| Crystal | Space group | Case | Functional | Remark | Magnetization M [Bohr magnetons per atom] | lab value |
|---|---|---|---|---|---|---|
| rhombohedral BiFeO3 | R3c | +5.4% shear strain between [1-100] and [11-20] | r2SCAN+rVV10 | - | 0.00 | BiFeO3 (perovskite): saturation moment per atom 0.01 μB (in a saturating field, 5 K, weak ferromagnetism of canted antiferromagnet, epitaxial film, SQUID magnetometry) |
| antifluorite dipotassium hexachlororhenate | - | uniaxially strained by +1.5% along [001] | GGA-PBEsol | not the ground state | 0.33 | - |
| Sr2OsBiO6 | R-3 | on the lattice of Ba2OsBiO6 | TASK | - | 0.30 | - |
| MnIn2SnO6 | R3, rhombohedral | (10-10) in-plane biaxial strain of +3%, no out-of-plane cell relaxation | GGA-PBEsol | - | 0.49 | - |
| ScTi2NiO6 | R3, rhombohedral | - | revTPSS | - | 0.10 | - |
| L10 FeNi | P4/mmm | -1.2% uniaxial strain along [001] | WC | - | 1.59 | unstrained Fe0.5Ni0.5 (alloy, Fm-3m): saturation moment per atom 1.69 μB (experimental value quoted from Swartzendruber et al.) |
| Cr2NbVO8 | Pmmm | - | HSE | - | 0.50 | - |
| TaMnCo6 | P4/mmm | on the lattice of TaMnRh6 | r²SCAN | - | 1.64 | - |